{"formula": "intermetallic Cu5Sn", "sg": "F-43m", "xc": "WC", "computed E_g [eV]": 0.00, "experimental value": "Cu5Sn (phase not stated): band gap 0 eV (metallic, no gap)"}
{"formula": "BrCoF", "sg": "P21/m", "xc": "rVV10", "computed E_g [eV]": 0.22}
{"formula": "HfPdAgSn", "sg": "F-43m", "case": "on the lattice of HfPdAgAl", "xc": "DFT-HSE06", "computed E_g [eV]": 0.00}
{"formula": "barium gold arsenide (Ba2AuAs)", "sg": "Fm-3m", "case": "at the lattice parameters of Ba2AuSb", "xc": "DFT-HSE06", "computed E_g [eV]": 0.95}
{"formula": "intermetallic LiScPtSn", "sg": "F-43m", "case": "under biaxial strain of +2% in the (001) plane", "xc": "DFT-HSE06", "computed E_g [eV]": 0.99}
{"formula": "CN2TiV2", "sg": "P-3m1", "xc": "DFT-HSE06", "computed E_g [eV]": 0.00}
{"formula": "intermetallic Al2Ru", "sg": "Pmmm", "xc": "HSE12s", "computed E_g [eV]": 0.00, "experimental value": "Al2Ru (Fddd): band gap 0.3 eV (polycrystal, 95% dense, Arrhenius fit of resistivity above 500 K)"}
{"formula": "SiGe", "sg": "P-3m1", "case": "-1.5% biaxial strain in the (0001) plane", "xc": "BEEF-vdW", "computed E_g [eV]": 0.20, "experimental value": "Si0.5Ge0.5 (alloy, amorphous): optical gap 1.43 eV (film, hydrogenated a-Si,Ge:H, about 50 at.% Ge, magnetron sputtered, Tauc plot)"}
{"formula": "titanium indium nitride (Ti2InN)", "sg": "P63/mmc", "xc": "optB86b-vdW", "computed E_g [eV]": 0.00, "experimental value": "band gap 0 eV (Cr2AlC type, a metal, no gap)"}
{"formula": "Nb2NiAl8", "sg": "P4/mmm", "xc": "DFT-HSE06", "computed E_g [eV]": 0.00}
{"formula": "beryllium cadmium zinc selenide (BeCd2ZnSe4)", "sg": "R3m", "xc": "HISS+SOC", "computed E_g [eV]": 2.16}
{"formula": "RbNaBe2P2", "sg": "P4mm", "xc": "DD-RSH-CAM", "computed E_g [eV]": 1.64}
{"formula": "tantalum tin selenide (TaSnSe4)", "sg": "P2/m", "xc": "DFT (LDA)", "computed E_g [eV]": 0.00}
{"formula": "AlBGa2N4", "sg": "P-42m", "case": "under biaxial strain of +0.75% in the (001) plane", "xc": "DFT-HSE06", "computed E_g [eV]": 4.24}
{"formula": "HfPt2Se5Te", "sg": "Cm", "xc": "DFT-HSE06", "computed E_g [eV]": 0.86}
{"formula": "beryllium cadmium oxide (BeCd2O3)", "sg": "Imm2", "case": "at the lattice parameters of BeZn2O3", "xc": "PBE0", "computed E_g [eV]": 2.99}